DFT results

## fluorite-type CoSi2 [Fm-3m]
DFT-PBE results
remark: doubtful: it includes the strain energy of another functional's geometry
formation energy: -0.38 eV/atom
experiment: formation enthalpy -24.6 kcal/mol, or -0.356 eV/atom (298 K)

## LuScSi₂O₇ [#5]
DFT-PBE results
remark: doubtful: it includes the strain energy of another functional's geometry
formation energy: -3.13 eV/atom

## HfNi₄As₂ [#136]
PET-OMat-S (machine-learned potential) results
formation energy: -0.49 eV/atom

## SbTaS₂Se₂ [#187]
DFT (LDA) results
remark: doubtful: it includes the strain energy of another functional's geometry
formation energy: -0.41 eV/atom

## ordered Al₀.₄In₀.₂Ga₀.₄P₀.₆As₀.₄ [#8]
PET-OMat-S (machine-learned potential) results
formation energy: -0.41 eV/atom

## zinc-blende CdS [F-43m]
PW91 results
remark: doubtful: it includes the strain energy of another functional's geometry
formation energy: -0.65 eV/atom
experiment: formation enthalpy -147.6 kJ/mol (powder, 298 K, oxide melt drop solution calorimetry)

## ordered TiTa₀.₅Nb₀.₅Co₆ [#139]
DFT-PBEsol results
formation energy: -0.27 eV/atom

## Zn₂PBr [#160], isolated sheet, 1-layer
PBE+D2 results
remark: doubtful: it includes the strain energy of another functional's geometry
formation energy: -0.38 eV/atom

## TaNbC [#156]
DFT-PBEsol results
formation energy: -0.61 eV/atom

## RuNiSi₂ [#4]
DFT-PBEsol results
formation energy: -0.69 eV/atom

## ordered HfSe₁.₅Te₀.₅ [#8], isolated sheet, 1-layer
PBE+D3(BJ) results
formation energy: -1.09 eV/atom

## In₅GaSe₆ [#8]
SevenNet-l3i5+D3(BJ) (machine-learned potential) results
formation energy: -0.49 eV/atom

## Mo₃Te₅Se, isolated sheet
PW91 results
remark: doubtful: it includes the strain energy of another functional's geometry
formation energy: -0.32 eV/atom

## silver tantalate [#167]
DFT-r2SCAN results
formation energy: -2.23 eV/atom

## Sn3S2Se4 [Cm]
r2SCAN+D3(BJ) results
remark: doubtful: it includes the strain energy of another functional's geometry
formation energy: -0.49 eV/atom

## In3Ga2PAs4 [Imm2]
DFT-PBE results
formation energy: -0.26 eV/atom